First-principles data

NiZrF6 (Fm-3m), +1.5% (001) biaxial strain | r²SCAN | lowest optical phonon at the zone centre (negative if imaginary) 34.30 cm⁻¹
A15 V3Al | mBEEF | density of states within about 0.2 eV of the Fermi level 1.127 states/eV per atom | spin polarisation near the Fermi level -30.18 % | largest spin moment on one atom 0.523 μB
Co4Ni (Immm) | MS0 (remark: doubtful: it includes the strain energy of another functional's geometry) | formation energy -0.18 eV per atom
CsZn4P3 (P4/mmm), +1.2% strain applied along the [001] axis | GGA-PBEsol | volume 20.8 Å³ per atom; vs measured: unstrained CsZn4P3 (P4/mmm): volume = 21.56 Å³/atom (200 K, diffraction)
MgCuInSn (P3m1) | optB86b-vdW | calculated band gap 0.00 eV
MgCd2WO6 (R3), +3% shear, axes [0001] and [11-20] | GW (G0W0 from HSE06) | calculated band gap 4.22 eV
TaMo2N3 (R32) | HSE | volume 10.1 Å³ per atom
Sr2H3Br (P-3m1) | r2SCAN+D3(BJ) | volume 17.7 Å³ per atom
Cu2In3 (P-3m1) | GGA-PBEsol | density of states within about 0.2 eV of the Fermi level 0.378 states/eV per atom | elastic constant C11 100.3 GPa | elastic constant C12 73.54 GPa | elastic constant C13 58.49 GPa | elastic constant C33 103.1 GPa | elastic constant C44 9.35 GPa
Sn6O (P-31m) | LDA (remark: without LO-TO splitting) | highest zone-center phonon 122 cm⁻¹
germanium | HSE12+SOC | calculated band gap 0.85 eV
Pb4CdSTe4 (R-3m) | r²SCAN | lowest optical phonon at the zone centre (negative if imaginary) 24.60 cm⁻¹
LaBiO2Se (P21/m), uniaxial [001] strain of +3%, laterally clamped | HSE | calculated smallest direct gap 3.272 eV
AlInSiS (Cc) | MS2 (remark: doubtful: it includes the strain energy of another functional's geometry) | formation energy -0.31 eV per atom
Ti3TaSe6Te2 (P2/m), on the lattice of Hf3TaSe6Te2 | r²SCAN | density of states within about 0.4 eV of the Fermi level 0.531 states/eV per atom
ordered Cs0.5Rb0.5Al0.5Ga0.5S2 (C2) | GGA-PBEsol | mean electronic relative permittivity 3.750 | long-wavelength refractive index (mean over directions) 1.936
TiCu2Al (F-43m), lattice parameters set to TiCu2Ga values | WC | density of states within about 0.2 eV of the Fermi level 0.576 states/eV per atom | mean Fermi velocity 3.334 10⁵ m/s
ordered Si0.5Ge0.5 (P63mc), +0.5% (10-10) biaxial strain | HSE | lattice constant c 12.93 Å | density 3.884 g/cm³ | mean distance to the nearest neighbour 2.403 Å | shortest distance from Ge to its first shell of neighbours 2.403 Å | longest distance from Ge to its first shell of neighbours 2.429 Å | strain normal to the (10-10) plane -0.215 %
Sn2ZnO2Cl2 (C2/m) | rVV10 | volume 19.9 Å³ per atom
bismuth oxyselenide (I4/mmm), +0.5% strain applied along the [001] axis | TM | volume 18.4 Å³ per atom; vs measured: unstrained Bi2O2Se (I4/mmm): volume = 18.49 Å³/atom (diffraction)
LuZnAsO (P4/nmm) | r²SCAN (remark: doubtful: two programs disagree under PBEsol) | lattice thermal conductivity along the c axis at 300 K 2.386 W/(m K)
SrNi2F6 (P-31m) | r²SCAN | largest spin moment on one atom 1.757 μB
lead disulfide (I4/mcm), +3.6% strain applied along the [100] axis | HSE | calculated band gap 0.54 eV
Al4NP3 (P-4m2), lattice parameters set to Ga4NP3 values | PBEsol+D3 | calculated smallest direct gap 0.944 eV